DFT results

zinc blende GaN by PBE0 -> computed VBM–CBM gap 3.63 eV [experiment: band gap 3.3 eV (zincblende, low temperature)]
SrMnSb2 (strontium manganese antimonide) in I-4m2, at 8 GPa by PBE0 -> max. atomic spin moment m_s 4.192 μB [experiment: SrMnSb2 (orthorhombic Pnma) at ambient pressure: ordered moment 4 μB (single crystal, for Mn, 80 K, single-crystal neutron diffraction)]
intermetallic HfSc3 in P-6m2 by PET-OMAD-S (machine-learned potential) -> compression modulus 57 GPa
intermetallic RuCo5 in P-3m1, ε_biax = -1.2% in the (0001) plane by PBE -> magnetization M 1.31 μ_B/atom